First-principles data

| crystal | symmetry | case | functional | remark | result | expt. |
|---|---|---|---|---|---|---|
| beta-GaAlO3 | C2/m | - | PBE | - | shortest interatomic contact 1.853 Å | - |
| Sn4SeS3 | Pm-3m, No. 221 | - | PET-MAD-S 1.6 (machine-learned potential) | - | ω_max(Γ) of the simulation cell 99.38 cm^-1 | - |
| CoAl2 | P-3m1, No. 164 | (11-20) surface, 6.9 Å thick | PBEsol | - | work function φ 4.2 eV | - |
| Nb2CO | P-6m2, No. 187 | (11-20) surface, 4.5 Å thick | SevenNet-0 (machine-learned potential) | - | surface energy per unit area 1.6 J m⁻² | - |
| pyrite-type ruthenium(IV) oxide | - | (001) surface, 7.2 Å thick | PBEsol | - | computed band gap 0.0 eV | bulk RuO2 (P42/mnm): band gap = 0 eV (a metal, no gap) |
| InGaAl4As4Sb2 | Cm | - | PW91 | doubtful: it includes the strain energy of another functional's geometry | heat of formation -0.3 eV per atom | - |
| YSc3Al2N6 | C2, No. 5 | - | PET-OMat-S (machine-learned potential) | - | cell volume per atom 11 Å³/atom | - |
| manganese aluminum boride MAB phase | - | - | PBEsol | - | electronic DOS in a window of about ±0.4 eV centered on the Fermi energy 0.579 states/eV per atom; spin polarization around the Fermi energy 16.28 %; largest atomic spin magnetic moment 0.342 μB | ordered moment = 0.71 μB (for Mn, 1.6 K, neutron powder diffraction) |
| YbTe | Fm-3m | (001) surface, 9.3 Å film | HSE03 | 4f levels left out | electron affinity χ 2.9 eV | - |
| SiC | I-4m2 | P substituting for C, under +1% of biaxial strain in the (001) plane, 1 in 16 | SevenNet-0 (machine-learned potential) | - | energy of substitution 1.4 eV | - |
| InAlAsSb | R3m, No. 160 | (11-20) surface, 6.5 Å thick | PBEsol | - | computed E_g (direct) 0.300 eV | - |
| SnSi3O8 | Pmmm, No. 47 | - | PBE | - | a 2.828 Å; b-axis length 6.215 Å; unit-cell parameter c 6.275 Å; mass density 4.983 g/cm³; avg. NN distance r_NN 1.815 Å; average distance from Sn to its 6 nearest neighbors 1.997 Å | - |
| MoWS4 | - | sheet | r²SCAN | - | ionisation energy 6.0 eV | - |
| NaAlF4 (sodium tetrafluoroaluminate) | Cmcm, No. 63 | - | PET-MAD-S 1.6 (machine-learned potential) | - | cell volume per atom 12 Å³/atom | volume = 11.84 Å³/atom (diffraction) |
| BaZrO3 | P63/mmc | N substituting for O (6-fold site), 1 in 18 | PBEsol | - | total spin magnetic moment of the cell 1 μB; largest atomic spin magnetic moment 0.598 μB | - |
| Al2AsSb | R3m, No. 160 | zinc-on-aluminum substitution (next to 1 As and 3 Sb), +1.5% (0001) biaxial strain ({111} of the parent cubic lattice), 1 out of 14 replaced | r²SCAN | - | computed widest DOS gap near the Fermi level E_F 0.750 eV; computed HOMO-LUMO gap 0.000 eV | - |
| Si3C2Sn | Cmc21, No. 36 | - | r²SCAN | - | cell volume per atom 14 Å³/atom | - |
| ZnTiSb2 | R3m, No. 160 | 2D form, thickness of 3 layers | PET-OMat-S+D3(BJ) (machine-learned potential) | - | cleavage energy E_cl 0.6 J m⁻² | - |
| Sn2GeSi3N8 | Pm, No. 6 | - | PBE | - | cell volume per atom 13 Å³/atom | - |
| HgTeWO6 | P-421m, No. 113 | bismuth-on-tellurium substitution, on 1 of 4 sublattice sites | PBE | doubtful | energy of substitution 0.7 eV | - |
| Ta2O5 | - | (010) film, about 13 Å thick | r²SCAN | - | computed E_g (direct) 2.382 eV | - |
| Ge3C | R3m, No. 160 | aluminum-on-germanium substitution (next to 3 C), on 1 of 21 sublattice sites | PBE | - | electronic DOS in a window of about ±0.4 eV centered on the Fermi energy 0.129 states/eV per atom | - |
| PtCuAl4 | Cmme | (110) surface, 4.4 Å film | PBE | doubtful: it includes the strain energy of another functional's geometry | surface energy per unit area 1.2 J m⁻² | - |
| Ag6InSn | P4/mmm, No. 123 | germanium-on-indium substitution, on 1 of 4 sublattice sites | PBEsol | - | energy of substitution 0.6 eV | - |
| Ta2NbN3 | Imm2 | (010) surface, 13.5 Å film | PBEsol | - | avg. NN distance r_NN 2.044 Å; film thickness measured between the outermost atomic centers 12.46 Å; shortest interatomic contact 1.970 Å | - |
| HfSeS | P3m1 | sheet, 3 layers | PBE+D3(BJ) | doubtful | electron affinity χ 5.0 eV | - |
| rock-salt sodium iodide | - | - | HSE06 | - | computed widest DOS gap near the Fermi level E_F 4.781 eV; computed HOMO-LUMO gap 4.781 eV | band gap = 5.9 eV (rock salt, mostly low-temperature values) |
| ReMoO6 | P4mm, No. 99 | - | PBEsol | - | computed band gap 0.0 eV | - |
| Pt4GeSi | C2/m, No. 12 | neutral germanium on the silicon site, 24-atom host supercell | PBEsol | - | electronic DOS in a window of about ±0.4 eV centered on the Fermi energy 0.262 states/eV per atom | - |
| LiGaVS4 | Imma | - | PBEsol | - | net magnetization 0.1 μ_B/atom | - |
| V2CN | P4/mmm, No. 123 | (110) surface, 10.3 Å thick | PBE | - | work function φ 4.1 eV | - |
| SbNbTe4 | P2/m, No. 10 | molybdenum-on-niobium substitution, on 1 of 4 sublattice sites | PBEsol | - | energy of substitution 1.0 eV | - |